SnGeTe2 (space group Cm, no. 8) was studied in GW (G0W0@PBE), where its theoretical minimum direct band gap equals 0.378 eV.
Within r2SCAN meta-GGA, scandium gallium aluminum oxide (ScGaAl2O6) (space group R3, no. 146) (biaxially strained by +3% in the (0001) plane) is found to have a theoretical minimum direct band gap of 4.210 eV.
Experiment gives BN (hexagonal layered, P63/mmc) a smallest direct gap of 6.36 eV (film, 300 K, photocurrent excitation spectroscopy). Within non-SCC DFTB (tight binding), wurtzite boron nitride (+3% axial strain along [11-20] at fixed cross-section) is found to have a theoretical minimum direct band gap of 8.095 eV.
Ga3InB2P6 (space group P3m1, no. 156) was studied in HSE06@PBE, where its theoretical minimum direct band gap equals 0.887 eV.
disilicon dinitride oxide (space group Cmc21, no. 36) was studied in GW (G0W0@PBE), where its theoretical minimum direct band gap equals 6.955 eV.
As measured, In0.5Ga0.5N (alloy, wurtzite, P63mc) has a band gap of 1.75 eV (film, 295 K, optical absorption). Within DFT (PBE), InGaN2 (space group Cm) is found to have a theoretical minimum direct band gap of 0.335 eV.
Cd2SeTe (space group P3m1, no. 156) (biaxially strained by -0.5% in the (11-20) plane) was studied in HSE06@PBE, where its theoretical minimum direct band gap equals 0.994 eV.
Experimentally, ZrTiO4 (alloy, Pbcn) at ambient pressure has a band gap of 3.65 eV (diffuse reflectance at room temperature). Within HSE06 hybrid DFT, zirconium titanate (space group P-4m2, no. 115) (at 4 GPa) is found to have a theoretical minimum direct band gap of 4.053 eV.
Within DFT (PBEsol), Cu2InScO4 (space group P2/m) is found to have a theoretical minimum direct band gap of 1.419 eV.
Experimentally, AlGa3N4 (alloy, P63mc) has a band gap of 3.95 eV (film, 106 nm, 300 K, spectroscopic ellipsometry). Within DFT (PBEsol), AlGa3N4 (space group P3m1) (-2.25% uniaxial strain along [11-20]) is found to have a theoretical minimum direct band gap of 2.205 eV.
When Ta2O5 (Amm2) is measured, the band gap is 4.0 eV (powder, diffuse reflectance). Ta2O5 (space group Cm) was studied in DFT (PBE), where its theoretical minimum direct band gap equals 3.116 eV.
Rb3BrI2 (space group P-3m1, no. 164) (keeping the K3BrI2 lattice) was studied in WC, where its theoretical minimum direct band gap equals 4.190 eV.
As measured, Si (Fd-3m) has a smallest direct gap of 3.4 eV (300 K). diamond cubic Si (space group Fd-3m) was studied in GW (G0W0@PBE), where its theoretical minimum direct band gap equals 3.220 eV.
Within PBEsol+D3(BJ)-ATM, cinnabar-type mercuric oxide (+0.75% uniaxial strain parallel to [1-100]) is found to have a theoretical minimum direct band gap of 1.443 eV.
hafnium zirconium oxide (HfZr3O8) (space group Immm, no. 71) was studied in HSE06 hybrid DFT, where its theoretical minimum direct band gap equals 5.229 eV.
Within DFT (PBEsol), CsRbPtI6 (space group F-43m) (-2.4% biaxial strain in the (111) plane, other dimensions held) (remark: doubtful: the gap is so narrow that the bands may be crossed or inverted) is found to have a theoretical minimum direct band gap of 0.192 eV.